At the DFT-PBEsol level, PtCo<sub>2</sub>Ge<sub>4</sub> (space group R-3m) shows a volume of 14.7 Å^3/atom.
At the TM level, alpha-Co (space group P6<sub>3</sub>/mmc) (uniaxial [1-100] strain of -2.4%, laterally clamped) (remark: doubtful) shows an average Fermi velocity of 3.517 10⁵ m/s.
At the DFT-HSE06 level, EuMg2La (space group Fm-3m) (remark: doubtful: it includes the strain energy of another functional's geometry) shows a ΔE<sub>f</sub> of -0.10 eV atom⁻¹.
According to DFT-PBEsol, CsVCl<sub>3</sub> (space group P6<sub>3</sub>/mmc) ((0001) in-plane biaxial strain of +1%) (remark: doubtful: the run may have ended in a false, metastable or unconverged electronic or spin state) has a max. atomic spin moment m<sub>s</sub> of 1.867 Bohr magnetons, a strain-induced change in total energy of 0.072 meV atom⁻¹ and a mean biaxial stress (tension positive) of 0.386 GPa. Experiment gives unstrained CsVCl3 (P63/mmc) an ordered moment of 1.97 μB (for V, neutron diffraction).
According to rVV10, YOI (space group P4/nmm) has a ΔE<sub>f</sub> of -3.03 eV atom⁻¹.
According to WC, KAuC<sub>2</sub>N<sub>2</sub> (space group R-3m) (remark: doubtful: it includes the strain energy of another functional's geometry) has a ΔE<sub>f</sub> of -0.02 eV atom⁻¹.
According to DFT-PBEsol, In<sub>3</sub>GeBi (space group P2<sub>1</sub>/m) (at the lattice parameters of In<sub>3</sub>SnBi) has an average nearest-neighbor distance ⟨d<sub>NN</sub>⟩ of 3.076 Å and a mean distance d<sub>avg</sub> of the 12 nearest atoms from the Ge site of 3.255 Å.
At the DFT-PBEsol level, YReFe<sub>4</sub> (space group F-43m) shows a volume of 13.4 Å^3/atom.
At the DFT-PBEsol level, In<sub>3</sub>Ga<sub>2</sub>As<sub>5</sub> (space group I-4m2) shows a ΔE<sub>f</sub> of -0.22 eV atom⁻¹.
According to DFT-r2SCAN, Y<sub>3</sub>Te<sub>2</sub>S<sub>2</sub> (space group C2/m) has a ΔE<sub>f</sub> of -2.01 eV atom⁻¹.
According to r2SCAN+rVV10, NiIr<sub>2</sub>Se<sub>4</sub> (space group C2/m) has a density of states within about 0.2 eV of the Fermi energy of 0.717 states/eV per atom.
According to DFT-r2SCAN, β-MoB (+1.6% [010] uniaxial strain) has a longest center-to-vertex distance in the B coordination polyhedron of 1.843 Å and a mean ε<sub>trans</sub> of -0.447 %.
According to DFT-HSE06, Ti<sub>2</sub>Ag<sub>3</sub> (space group I4/mmm) has a density of states within about 0.2 eV of the Fermi energy of 0.463 states/eV per atom, an electron spin polarization in an energy window around E<sub>F</sub> of 1.45 %, a C<sub>11</sub> of 116.7 GPa, a C<sub>12</sub> of 123.9 GPa, a C<sub>13</sub> of 78.14 GPa and a C<sub>33</sub> of 152.7 GPa.
At the DFT-PBEsol level, KNaBeGeCl<sub>6</sub> (space group R3) ((0001) plane strained biaxially by +2%, remaining dimensions unchanged) (remark: doubtful) shows a hole eff. mass (directional harmonic avg.) of 4.567 m₀.
At the DFT-r2SCAN level, NiVGe (space group I4/mmm) shows a ΔE<sub>f</sub> of -0.21 eV atom⁻¹.
At the DFT-PBEsol level, HfMo<sub>2</sub>CrN<sub>4</sub> (space group P3m1) shows a net magnetic moment μ of 0.16 Bohr magnetons per atom.